TASK run on Ba2GaNbO6 (P4/mmm), -2.4% uniaxial strain along [100] finished: calculated band gap = 1.46 eV
HSE06+D3(BJ) run on C4H20B4F2N2O6 (P-1), 3 GPa (remark: doubtful) finished: mean electron effective mass = 3.33 m_e
optB88-vdW run on TiInF6 (R-3m) finished: calculated band gap = 0.00 eV
PET-OMAD-S (machine-learned potential) run on wurtzite magnesium sulfide, input structure: wurtzite (B4) finished: bulk modulus = 56 GPa; vs experimental value: MgS (Fm-3m): bulk modulus = 78.9 GPa
r2SCAN+D3(BJ) run on C2H9N4Te4P (Cc), 2.5 GPa finished: mean electron effective mass = 1.40 m_e
r²SCAN run on yttrium orthovanadate (I41/amd), biaxially strained by +2% in the (100) plane finished: volume = 13.7 Å³/atom; vs experimental value: unstrained YVO4 (I41/amd): volume = 13.28 Å³/atom (diffraction)
TM run on YCuSi (P4/nmm) finished: density of states within about 0.2 eV of the Fermi level = 0.379 states/eV per atom
r²SCAN run on ordered InTe0.25S0.75 (C2/m), 0% unlike-species pairs, Cm ordering finished: formation energy = -0.59 eV/atom
WC run on Ca2NiAu3Ga4 (P-4m2), biaxially strained by +2.4% in the (100) plane finished: density of states within about 0.2 eV of the Fermi level = 0.474 states/eV per atom
r²SCAN run on MnAu5 (Pmmn), biaxially strained by -2.4% in the (100) plane finished: density of states within about 0.4 eV of the Fermi level = 0.309 states/eV per atom, spin polarisation near the Fermi level = -25.12 %, largest spin moment on one atom = 4.250 μB
SG4 run on TaWNb2Si4P4 (I4mm) finished: volume = 14.5 Å³/atom
PET-OMAD-S (machine-learned potential) run on Ag2SiS2Se (Imm2) finished: volume = 21.8 Å³/atom